According to PBEsol, trigonal CrVP2 (P-3m1) (on the lattice of CrVAs2) has a magnetic moment of 0.79 μB/atom. Experiment gives BiF3 (Pnma) a = 6.56, b = 7.017, c = 4.845 Å (powder XRD, on the paper's own axes). Experiment gives unstrained BiF3 (phase not stated) a density of 8.3 g/cm³. At the PBEsol level, BiF3 (Pnma) (+1% biaxial strain in the (001) plane) shows a lattice constant a of 6.822 Å, a lattice constant b of 7.243 Å, a lattice constant c of 4.352 Å, a density of 8.216 g/cm³, a mean distance to the nearest neighbour of 2.356 Å and a shortest distance from Bi to its first shell of neighbours of 2.355 Å. According to PBEsol, cubic ScZrMo4 (F-43m) (at 10 GPa) has a density of states within about 0.2 eV of the Fermi level of 0.662 states/eV per atom. At the PBE level, orthorhombic AsTaO4 (Cmmm) shows a calculated band gap of 1.00 eV. When TiO2 (P42/mnm) is measured, the smallest direct gap is 3.2 eV (rutile). According to HSE06, rutile (TiO2) has a calculated smallest direct gap of 3.258 eV. At the Stillinger-Weber (force field) level, tetragonal Cd2ZnS3 (I-4m2) (-1.5% biaxial strain in the (001) plane) shows an energy relative to the unstrained cell of 4.150 meV/atom and a mean in-plane stress, positive in tension of -1.962 GPa. According to AM05, tetragonal Ag2CuIn (I-4m2) (on the lattice of Ag2CuAl) has a calculated band gap of 0.00 eV. According to PBEsol, a sheet of AlCl3 has a lowest optical phonon at the zone centre (negative if imaginary) of 107.6 cm⁻¹. According to PBE, rhombohedral Hf2Zr2C3N (R-3m) (+0.8% biaxial strain in the (10-10) plane) has a strain normal to the (10-10) plane of -0.393 %. According to PET-OMat-S (machine-learned potential), trigonal Cd4Zn2S3Se3 (P3m1) has an elastic constant C44 of 16.29 GPa, a Poisson's ratio (Hill average) of 0.338, a longitudinal speed of sound in a polycrystal of 3.942 km/s, a transverse speed of sound in a polycrystal of 1.951 km/s and an elastic Debye temperature of 220.3 K. At the PBE level, monoclinic Zn2CdGa2GeO8 (Cm) (-1.5% uniaxial strain along [010]) shows a longest distance from Ga to its first shell of neighbours of 2.088 Å and a mean transverse strain of 0.476 %. According to PBE, orthorhombic Ga3P2As (Imm2) (+1.2% uniaxial strain along [001]) has a lattice constant a of 3.934 Å, a lattice constant b of 11.80 Å, a lattice constant c of 5.649 Å, a density of 4.381 g/cm³, a mean distance to the nearest neighbour of 2.403 Å and a shortest distance from P to its first shell of neighbours of 2.390 Å.